DFT results

Compound & Space group & Functional & Volume per atom [Å³ per atom] & measured \\
\hline
tetragonal SrSi$_2$ & - & TM & 22.0 & volume = 22.63 Å³/atom (diffraction) \\
Mo$_4$N$_3$ & #12 & PET-MAD-S 1.6 (machine-learned potential) & 10.8 & - \\